Calculated properties

## ZnBeS2 in Pna21
r2SCAN results
principal EFG component Vzz at the Zn site: 0.52 ×10²¹ V/m²
EFG asymmetry (Zn): 0.75
modulus of the zinc nuclear quadrupole coupling e²Qq/h: 1.53 MHz
Zn NQR frequency ν_NQR (highest line): 0.423 MHz
principal EFG component Vzz at the Be site: 0.027 ×10²¹ V/m²
EFG asymmetry (Be): 0.36

## silver palladium oxide (AgPd2O3) in P-3m1, No. 164
r2SCAN results
principal EFG component Vzz at the Ag site: -4.03 ×10²¹ V/m²
EFG asymmetry (Ag): 0.00
principal EFG component Vzz at the O site: -4.75 ×10²¹ V/m²
EFG asymmetry (O): 0.91
modulus of the oxygen nuclear quadrupole coupling e²Qq/h: 2.94 MHz
O NQR frequency ν_NQR (highest line): 0.789 MHz

## neodymium manganese oxide (NdMnO3) in Pnma, No. 62
r²SCAN+U results
principal EFG component Vzz at the Mn site: -0.73 ×10²¹ V/m²
EFG asymmetry (Mn): 0.13
modulus of the manganese nuclear quadrupole coupling e²Qq/h: 5.81 MHz
Mn NQR frequency ν_NQR (highest line): 1.74 MHz

## bismuth gallium sulfide (Bi3GaS6) in Cmc21, No. 36
r²SCAN+rVV10 results
principal EFG component Vzz at the Ga site: -3.47 ×10²¹ V/m²
EFG asymmetry (Ga): 0.03
modulus of the gallium nuclear quadrupole coupling e²Qq/h: 14.4 MHz
Ga NQR frequency ν_NQR (highest line): 7.18 MHz

## intermetallic Sc4CoNi3 in P4/mmm, No. 123
r2SCAN results
principal EFG component Vzz at the Co site: 1.79 ×10²¹ V/m²
EFG asymmetry (Co): 0.00
modulus of the cobalt nuclear quadrupole coupling e²Qq/h: 18.2 MHz
Co NQR frequency ν_NQR (highest line): 3.90 MHz

## Pr3Co3Ga in Cmcm
r2SCAN results
principal EFG component Vzz at the Ga site: -5.74 ×10²¹ V/m²
EFG asymmetry (Ga): 0.90
modulus of the gallium nuclear quadrupole coupling e²Qq/h: 23.7 MHz
Ga NQR frequency ν_NQR (highest line): 13.4 MHz

## KAcSe2O6 in R-3, No. 148
r2SCAN results
principal EFG component Vzz at the Se site: -34.9 ×10²¹ V/m²
EFG asymmetry (Se): 0.00
principal EFG component Vzz at the O site: 13.4 ×10²¹ V/m²
EFG asymmetry (O): 0.10
modulus of the oxygen nuclear quadrupole coupling e²Qq/h: 8.29 MHz
O NQR frequency ν_NQR (highest line): 2.48 MHz

## Sr5RhAg in P21/m
r2SCAN results
principal EFG component Vzz at the Rh site: -1.12 ×10²¹ V/m²
EFG asymmetry (Rh): 0.14
principal EFG component Vzz at the Ag site: -2.76 ×10²¹ V/m²
EFG asymmetry (Ag): 0.08

## TlYSe2O8 in P-3m1, No. 164
r2SCAN results
principal EFG component Vzz at the Tl site: -2.17 ×10²¹ V/m²
EFG asymmetry (Tl): 0.00
principal EFG component Vzz at the Y site: -1.34 ×10²¹ V/m²
EFG asymmetry (Y): 0.00
principal EFG component Vzz at the Se site: -7.33 ×10²¹ V/m²
EFG asymmetry (Se): 0.00

## AlB2-type ZrB2 in P6/mmm, No. 191
r2SCAN results
principal EFG component Vzz at the Zr site: 4.17 ×10²¹ V/m²
EFG asymmetry (Zr): 0.00
modulus of the zirconium nuclear quadrupole coupling e²Qq/h: 17.7 MHz
Zr NQR frequency ν_NQR (highest line): 5.32 MHz
principal EFG component Vzz at the B site: 0.09 ×10²¹ V/m²
EFG asymmetry (B): 0.00
experiment: quadrupole coupling 18.47 MHz (for Zr, for ⁹¹Zr, at room temperature, by nuclear magnetic resonance, on a powder)

## Mo2Ru5SiB2 in P4/mbm
r2SCAN results
principal EFG component Vzz at the Mo site: -8.36 ×10²¹ V/m²
EFG asymmetry (Mo): 0.85
modulus of the molybdenum nuclear quadrupole coupling e²Qq/h: 4.45 MHz
Mo NQR frequency ν_NQR (highest line): 1.21 MHz
principal EFG component Vzz at the Si site: 2.24 ×10²¹ V/m²
EFG asymmetry (Si): 0.00

## Ba3LaY2Te6 in C2/m
r²SCAN+rVV10 results
principal EFG component Vzz at the La site: 1.07 ×10²¹ V/m²
EFG asymmetry (La): 0.48
modulus of the lanthanum nuclear quadrupole coupling e²Qq/h: 5.33 MHz
La NQR frequency ν_NQR (highest line): 1.11 MHz
principal EFG component Vzz at the Y site: 0.20 ×10²¹ V/m²
EFG asymmetry (Y): 0.21

## ZrPtAl5 in P4/mmm
r2SCAN results
principal EFG component Vzz at the Zr site: -1.85 ×10²¹ V/m²
EFG asymmetry (Zr): 0.00
modulus of the zirconium nuclear quadrupole coupling e²Qq/h: 7.87 MHz
Zr NQR frequency ν_NQR (highest line): 2.36 MHz

## thallium cadmium vanadium chloride (TlCdVCl6) in C2/c, No. 15
r²SCAN+U+rVV10 results
principal EFG component Vzz at the Tl site: -3.45 ×10²¹ V/m²
EFG asymmetry (Tl): 0.35
principal EFG component Vzz at the Cd site: 1.99 ×10²¹ V/m²
EFG asymmetry (Cd): 0.75
principal EFG component Vzz at the V site: 6.81 ×10²¹ V/m²
EFG asymmetry (V): 0.72

## ordered Ge0.5Si0.5O2 in I-4, No. 82
r2SCAN results
principal EFG component Vzz at the Ge site: 0.24 ×10²¹ V/m²
EFG asymmetry (Ge): 0.00
modulus of the germanium nuclear quadrupole coupling e²Qq/h: 1.15 MHz
Ge NQR frequency ν_NQR (highest line): 0.192 MHz
principal EFG component Vzz at the Si site: 0.155 ×10²¹ V/m²
EFG asymmetry (Si): 0.00

## KBr2Cl6 in C2/c, No. 15
r²SCAN+rVV10 results
principal EFG component Vzz at the K site: 0.52 ×10²¹ V/m²
EFG asymmetry (K): 0.97
modulus of the potassium nuclear quadrupole coupling e²Qq/h: 0.761 MHz
K NQR frequency ν_NQR (highest line): 0.436 MHz
principal EFG component Vzz at the Br site: 105 ×10²¹ V/m²
EFG asymmetry (Br): 0.19